Calculated properties

Compound; Symmetry; Case; Theory; Remark; Calculated band gap [eV]; experiment
monoclinic K2PbSn2Se4; C2/m, no. 12; -; HSE06 hybrid DFT; -; 1.08; -
monoclinic InGa5N6; C2, no. 5; -; DFT (PBEsol); -; 1.20; -
orthorhombic Ti4Ag3Au3; Cmmm, no. 65; -; PBEsol+DMFT; -; 0.00; -
triclinic NbSe2Cl2; P-1, no. 2; isolated sheet, number of layers: 1; PBEsol+DMFT; -; 1.38; -
Ca2PbBr6; P-31m; (10-11) surface, 9.0 Å film; MVS; -; 4.39; -
tetragonal Zr2Ni2Sn; P4_2/mnm, no. 136; (100) surface plane, 3.5 Å thick film; r2SCAN meta-GGA; -; 0.00; -
NaMgSb; P4/nmm; -; PBEsol+D3(BJ); -; 1.05; -
Co2AgAl3; P4/mmm; (110) surface, 4.0 Å film; HSE06 hybrid DFT; -; 0.00; -
tetragonal ScAl2Si; I-4m2, no. 119; (100) surface plane, 9.7 Å thick film; DFT (PBEsol); -; 0.00; -
orthorhombic Au2InSn; Pmmn, no. 59; (100) surface plane, 4.2 Å thick film; HSEsol; -; 0.00; -
tetragonal Y5Ir4In; P4/mmm, no. 123; (110) surface plane, 9.4 Å thick film; HSE06 hybrid DFT; -; 0.00; -
rhombohedral V4Mo3; R-3m, no. 166; -; r2SCAN+SOC; -; 0.00; -
monoclinic K2HgTe2; C2/m, no. 12; (010) surface plane, 3.5 Å thick film; HSE06 hybrid DFT; -; 2.61; -
HfZr4C4; I4/m; (101) surface, 11.8 Å film; r2SCAN meta-GGA; -; 0.00; -
orthorhombic InGaAl6P4As4; Imm2, no. 44; -; DSH; -; 1.91; -
triclinic Ge3SiC2; P1, no. 1; -; DFT (PBEsol); -; 0.00; -
LaPtAuSi2; -; slab cut parallel to the (100) plane, roughly 11 angstroms thick, using the ordered phase's crystallographic axes, outermost gold atoms replaced by palladium; HSE06 hybrid DFT; -; 0.00; -
trigonal InGeTe3; P-31m, no. 162; -; rVV10; doubtful: the gap is so narrow that the bands may be crossed or inverted; 0.04; -
Zr4Mn; I4/m; (110) surface, 11.0 Å film; vdW-DF-C09; -; 0.00; -
monoclinic RbSnCl3; P2_1/m, no. 11; -; DFT (PBEsol); -; 2.76; -
cubic CaPtSi; P2_13, no. 198; -; HSEsol; -; 0.00; -
monoclinic SnGe; Cm, no. 8; -; HSEsol; -; 0.00; -
cubic LiZrCu4; F-43m, no. 216; -; HSE06 hybrid DFT; -; 0.00; -
tetragonal Nb4CrN5; I4/m, no. 87; -; HSE06 hybrid DFT; -; 0.00; -
trigonal HgAsP; P3m1, no. 156; -; HSE06 hybrid DFT; -; 0.00; -
monoclinic VTaC2; C2/m, no. 12; -; PBEsol+DMFT; -; 0.00; -
cubic RhIn2; Fm-3m, no. 225; (111) surface plane, 7.2 Å thick film; rMS-RPBEl; -; 0.00; -
Cd2HgTe3; -; (010) film, about 14 Å thick ({110} on the underlying cubic axes); HISS; -; 1.88; -
tetragonal Sr4SnS5; I4/m, no. 87; -; SCAN; -; 1.91; -
orthorhombic RbBeCl3; Cmc2_1, no. 36; (010) surface plane, 13.7 Å thick film; HSE06 hybrid DFT; -; 6.39; -
hexagonal Gd2O2S; -; (11-20) surface plane, 3.8 Å thick film; r2SCAN meta-GGA; -; 2.88; bulk Gd2O2S (P-3m1): optical gap 4.6 eV (roughly, at an unstated temperature)
monoclinic MgZnHfO4; Cm, no. 8; -; MS-B86bl; -; 3.46; -